Simulation summary

CdTe in I-4m2, #119, Au_Cd defect, +0.75% biaxial strain in the (001) plane, 1/16 doping | DFT (PBEsol) | lattice parameter a 4.628 Å | cell parameter along the c axis 6.352 Å | mean distance between the dopant and its 4 nearest neighbours 2.714 Å | volume change per atom -0.882 %
perovskite BaZrS3 | r2SCAN meta-GGA | lattice parameter a 7.130 Å | lattice parameter b 10.03 Å | cell parameter along the c axis 7.034 Å; vs lab value: a = 7.056, b = 9.962, c = 6.996 Å (distorted perovskite (GdFeO3 type), single crystal, 100 K, Pnma setting, single-crystal X-ray diffraction, on the paper's own axes)
Cd4Mg2S3Se3 in P-3m1 | DFT (PBE) | lattice parameter a 3.906 Å | cell parameter along the c axis 19.29 Å
InGa3Al2N6 in Cm, #8 | DFT (PBEsol) | lattice parameter a 11.82 Å | lattice parameter b 3.209 Å | cell parameter along the c axis 7.655 Å
Ni2Cu3 in Immm, #71 | DFT (PBE) | lattice parameter a 2.526 Å | lattice parameter b 3.583 Å | cell parameter along the c axis 12.67 Å | calculated density 8.917 g/cc | avg. NN distance r_NN 2.491 Å | shortest interatomic distance 2.482 Å
TiZrCN in P4mm, #99, vanadium at the Zr position (next to 5 C and 1 N), 25% V substitution | r2SCAN meta-GGA | lattice parameter a 3.124 Å | cell parameter along the c axis 8.912 Å | mean distance between the dopant and its 6 nearest neighbours 2.246 Å | volume change per atom -4.184 %
Ti3W2Al11 in P4mm, Sn substituting for Al (site 1 of 7), 4.55% Sn | DFT (PBEsol) | lattice parameter a 3.867 Å | cell parameter along the c axis 16.49 Å | mean distance between the dopant and its 12 nearest neighbours 2.836 Å | volume change per atom 1.428 %
InVO4 in Cmcm | DFT (PBEsol) | lattice parameter a 5.745 Å | lattice parameter b 8.547 Å | cell parameter along the c axis 6.648 Å | calculated density 4.675 g/cc | avg. NN distance r_NN 1.780 Å | mean V–neighbor distance (4 nearest neighbors) 1.720 Å; vs lab value: a = 5.765, b = 8.542, c = 6.592 Å (diffraction, on the paper's own axes); InVO4 (phase not stated): density = 4.61 g/cm³ (crystalline phase)
rutile (TiO2) | DFT-LDA | lattice parameter a 4.553 Å | cell parameter along the c axis 2.921 Å | calculated density 4.380 g/cc | avg. NN distance r_NN 1.930 Å | shortest interatomic distance 1.930 Å; vs lab value: a = 4.59 Å (tP6), density = 4.25 g/cm³ (rutile)
LaAgSb2 in P4/nmm, Bi substituting for Sb (4-fold site), 25% Bi | DFT (PBEsol) | lattice parameter a 4.420 Å | cell parameter along the c axis 10.61 Å | mean distance between the dopant and its 4 nearest neighbours 2.927 Å | volume change per atom 1.508 %
HfZrSeS3O2, atomically thin sheet, -2% in-plane biaxial strain | DFT (PBE) | lattice parameter a 3.458 Å | lattice parameter b 4.934 Å | geometric thickness (center to center of the outermost atoms) 6.362 Å
RbLuO2 in R-3m, #166, Hf_Lu defect, 14.3% Hf substitution | r2SCAN meta-GGA | lattice parameter a 3.390 Å | cell parameter along the c axis 19.51 Å | mean distance between the dopant and its 6 nearest neighbours 2.134 Å | volume change per atom -1.058 %